AlB5N6 (space group P-62m, hexagonal), uniaxial strain ε = +1.5% along [1-100] by GFN1-xTB (tight binding) -> energy relative to the unstrained structure 3.809 meV atom⁻¹, uniaxial stress (tension positive) 7.925 GPa
hexagonal CdSe by DFT-PBE -> elastic stiffness constant C33 73.33 GPa, elastic stiffness constant C44 12.72 GPa, ν_VRH 0.354, longitudinal wave velocity of the polycrystalline aggregate 3.482 km/s, S-wave velocity of the polycrystalline material 1.657 km/s, θ_D^el 178.9 K [measured: C33 81.7 GPa (hexagonal, 298 K, ultrasound), C44 13.4 GPa, Poisson's ratio 0.37, longitudinal speed of sound 3.86 km/s (single crystal, 300 K, piezoelectrically active mode), transverse speed of sound 1540 m/s (hexagonal, class 6mm, piezoelectrically stiffened shear mode v4D), Debye temperature 181 K]
Cd3SSeTe (space group Cc, monoclinic) by r2SCAN+rVV10 (remark: doubtful: it includes the strain energy of another functional's geometry) -> relative energy vs. the Cm ordering with 71% heteroatomic pairs -0.443 meV atom⁻¹
Al5B2P7 (space group R3m, rhombohedral) by DFT-r2SCAN -> cell volume per atom 18.0 Å^3/atom
Cd2IP (space group P3m1, trigonal), under biaxial strain of -0.8% in the (0001) plane by rev-vdW-DF2 -> lattice parameter along the a axis 4.358 Å, c-axis length 7.670 Å, ρ 5.039 g/cc, mean nearest-neighbor separation 2.614 Å, shortest P–X distance (X in the first shell) 2.463 Å, first-shell P bond distance (max.) 2.522 Å
Fe2Co3Ni3 (space group P4mm) by DFT-PBE -> mean density of states in a window of roughly ±0.2 eV centred on E_F 0.780 states/eV per atom, spin polarization around the Fermi energy -52.60 %, maximum spin magnetic moment on a single atom 2.699 μB
As3Cl3Cs4 (space group Cm, monoclinic), ε_biax = +2% in the (001) plane, all other strains zero by DFT-r2SCAN -> theoretical band gap 0.57 eV
moganite (O2Si) (space group C2/c, monoclinic), uniaxial strain ε = +2% along [001] by non-SCC DFTB (tight binding) -> cell volume per atom 12.9 Å^3/atom [measured: unstrained O2Si (C2/c): volume 12.67 Å³/atom (298 K, diffraction)]
HfSnSe4 (space group I-4) by DFT-PBE -> harmonic average of the effective mass of holes over crystal directions 0.903 m_0
Mo3SnS8 (molybdenum tin sulfide) (space group P-6m2, hexagonal) by r2SCAN+rVV10 -> cell volume per atom 19.1 Å^3/atom
ordered Sn0.25Si0.75O2 (space group C2, monoclinic) by LAK (remark: doubtful: it includes the strain energy of another functional's geometry) -> ΔE_f -2.67 eV/atom
CdF2 (cadmium fluoride) (space group P42/mnm, tetragonal), under biaxial strain of +1.2% in the (001) plane by PBE0@PBE -> theoretical band gap 5.66 eV [measured: unstrained CdF2 (Fm-3m): optical gap 8.0 eV (reflection spectroscopy)]
PbSi3C2Ge2 (space group P3m1) by DFT (LDA) (remark: doubtful: it includes the strain energy of another functional's geometry) -> ΔE_f 0.24 eV/atom
In8SSe6Te (space group Cm, monoclinic), under biaxial strain of -1.6% in the (100) plane by PBE+D3(BJ) -> harmonic average of the effective mass of holes over crystal directions 0.181 m_0, energy relative to the unstrained structure 3.605 meV atom⁻¹, mean in-plane stress (negative in compression) -1.243 GPa
Zr3TaC4 (zirconium tantalum carbide) (space group Pm-3m, cubic) by LAK (remark: doubtful: it includes the strain energy of another functional's geometry) -> ΔE_f -0.91 eV/atom
ordered CdSe0.5Te0.5 (space group P-6m2, hexagonal), at 6 GPa by DFT-PBE -> cell volume per atom 24.0 Å^3/atom